First-principles data

Calculations on orthorhombic lutetium scandium niobium silicide LuScNb₂Si₂ (No. 46) with PET-OMAD-S (machine-learned potential) yield a volume per atom of 19 Å^3/atom.
Calculations on Sr2OTe (P4/nmm) (at 2 GPa) with DFT-PBEsol yield a volume per atom of 25 Å^3/atom.
With rev-vdW-DF2, we obtain for tetragonal AsH₄Br (No. 129) a volume per atom of 14 Å^3/atom.
With PET-MAD-S 1.6 (machine-learned potential), we obtain for MoRu8 (I4/mmm) a volume per atom of 14 Å^3/atom.
With DFT-r2SCAN, we obtain for Cu2CaGeTe4 (I-42m) a volume per atom of 30 Å^3/atom.
With PET-MAD-S 1.6 (machine-learned potential), we obtain for tetragonal Ta-W-Mo compound TaW₂Mo₃ (No. 139) a volume per atom of 16 Å^3/atom.
With DFT-r2SCAN, we obtain for orthorhombic gallium arsenide GaAs (No. 63) a volume per atom of 20 Å^3/atom. In the lab, GaAs (F-43m) shows a volume of 22.59 Å³/atom (diffraction).
Calculations on orthorhombic lanthanum nickel silicide LaNi₄Si (No. 65) with vdW-DF-cx yield a volume per atom of 14 Å^3/atom.
Calculations on orthorhombic tantalum nickel silicide TaNi₃Si₅ (No. 44) with DFT-r2SCAN yield a volume per atom of 14 Å^3/atom.
Calculations on hexagonal vanadium germanide V₅Ge₃ (No. 193) with DFT-PBEsol yield a volume per atom of 14 Å^3/atom. Experimentally, it has a volume of 14.23 Å³/atom (diffraction).
Calculations on orthorhombic Pb₂Hg₂S₃Te (No. 38) with SG4 yield a volume per atom of 30 Å^3/atom.
Calculations on tetragonal magnesium scandium selenide MgSc₂Se₄ (No. 111) with DFT-r2SCAN yield a volume per atom of 29 Å^3/atom.
Calculations on orthorhombic chromium tantalum molybdenum carbide Cr₂TaMoC₄ (No. 25) (Pmm2 chemical order, 67% hetero-pairs) with DFT-PBEsol yield a volume per atom of 9 Å^3/atom.
Calculations on NiPdSi (P4/nmm) with MACE-MPA-0 (machine-learned potential) yield a volume per atom of 14 Å^3/atom.
Calculations on monoclinic C₄H₄O₂ (No. 4) with HSE06+D3 yield a volume per atom of 10 Å^3/atom. As measured, it has a volume of 10.67 Å³/atom (226 K, diffraction).
Calculations on monoclinic Li₄Nb₄SO₇ (No. 8) (biaxially strained by +1.5% in the (001) plane) with DFT-PBEsol yield a volume per atom of 10 Å^3/atom.